Calculated properties

Within DFT (r2SCAN), monoclinic MoV2Ge2Si4 (space group C2) (at 6 GPa) (remark: doubtful: two programs disagree under PBEsol) is found to have an absorption index k at 589 nm of 2.412. monoclinic ScC2 (space group C2/m) was studied in DFT (r2SCAN), where its enthalpy of formation equals -0.5 eV per atom. tetragonal NiY2O4 (space group I4/mmm) (using the La2NiO4 cell parameters) was studied in HISS, where its net spin moment equals 0.0 μB per atom. Within DFT (r2SCAN), Cd3SbCl3 (space group Pm) is found to have a transverse sound velocity vt of the polycrystalline aggregate of 1.282 km s⁻¹ and an elastic Debye temperature θD of 132.6 K. Within hybrid DFT (HSE06), A-type dieuropium trioxide is found to have a maximum spin magnetic moment on a single atom of 5.913 Bohr magnetons. Within hybrid DFT (HSE06), rhombohedral SnIn2PbO6 (space group R-3) (at 1.5 GPa) is found to have a cell volume per atom of 16 Å^3/atom. orthorhombic ReTaTe4 (space group Pmma) was studied in DFT-LDA, where its enthalpy of formation equals -0.2 eV per atom. USb (space group Fm-3m) was studied in hybrid DFT (HSE06), where its cell volume per atom equals 33 Å^3/atom. Experimentally, it has a volume of 29.45 Å³/atom (diffraction). Within DFT (r2SCAN), VPd4Au3 (space group Fmmm) (-3% biaxial strain in the (001) plane, other dimensions held) is found to have a net spin moment of 0.0 μB per atom. monoclinic Hg3MgS2TeSe (space group Pm) was studied in PET-OMat-S (machine-learned potential), where its cell volume per atom equals 29 Å^3/atom. Fe2Pd8Ru (space group C2/m) was studied in MACE-MPA-0 (machine-learned potential), where its minimum optical phonon frequency ω_min at the Γ point (imaginary modes negative) equals 89.03 cm⁻¹. Within DFT (r2SCAN), tetragonal ZnAu2Ti (space group P4/mmm) (using the TiAu2Al cell parameters) is found to have a net spin moment of 0.3 μB per atom. Within DFT (PBEsol), tetragonal CuPd2Fe (space group I4/mmm) (↑↓↑↓ spin order) is found to have a computed band gap of 0.0 eV. Within HSE06+D3(BJ), C18H8N4Te2 (space group C2/m) (+2% biaxial strain in the (001) plane) is found to have an electronic DOS in a window of about ±0.4 eV centered on the Fermi energy of 0.068 states/eV per atom. Within hybrid DFT (HSE06), orthorhombic Sn3Ge4Si3 (space group Imm2) ((001) in-plane biaxial strain of +1.5%) is found to have a computed band gap of 0.5 eV. Within DFT (r2SCAN), tetragonal HgCd2MgS4 (space group I-42m) (uniaxially strained by -0.8% along [100]) is found to have a computed Eg (direct) of 1.617 eV. PtPd2Te3Se3 (space group P3m1) was studied in WC (remark: doubtful: it includes the strain energy of another functional's geometry), where its enthalpy of formation equals -0.3 eV per atom. cubic PbLi2Dy (space group Fm-3m) (using the DyPd2Pb cell parameters) was studied in hybrid DFT (HSE06), where its computed band gap equals 0.0 eV. Mo2Ag2CoAl3 (space group P4mm) was studied in PET-OMat-S (machine-learned potential), where its bulk modulus K equals 136 GPa. tetragonal Ni4Pt3Co (space group P4/mmm) was studied in SevenNet-l3i5 (machine-learned potential), where its C44 equals 117.5 GPa, its Poisson's ratio (Voigt–Reuss–Hill average) equals 0.345, its polycrystalline longitudinal elastic wave velocity vl equals 4.713 km s⁻¹, its transverse sound velocity vt of the polycrystalline aggregate equals 2.294 km s⁻¹ and its elastic Debye temperature θD equals 328.5 K. Within GFN1-xTB (tight binding), hexagonal molybdenum(IV) selenide (MoSe2) (space group P-6m2) (at 2 GPa) (remark: doubtful: it relaxed to a cell whose proportions differ from the given one's by over 8%) is found to have a directionally averaged hole effective mass (harmonic mean) of 1.458 m_e. When MoSe2 (phase not stated) is measured, the hole mass is 0.67 m_e (monolayer, spin-resolved, lighter of two spin-split valence bands). Within SevenNet-0 (machine-learned potential), orthorhombic PdV2Ta6 (space group Immm) (uniaxially strained by +1% along [010]) (remark: doubtful: it relaxed to a cell whose proportions differ from the given one's by over 8%) is found to have a cell volume per atom of 17 Å^3/atom. CoCuO2 delafossite was studied in SevenNet-0 (machine-learned potential), where its cell volume per atom equals 11 Å^3/atom. In experiments on it, the volume is 10.05 Å³/atom (diffraction). LiFe3C (space group Pm-3m) was studied in DFT (r2SCAN) (remark: doubtful), where its enthalpy of formation equals 0.2 eV per atom.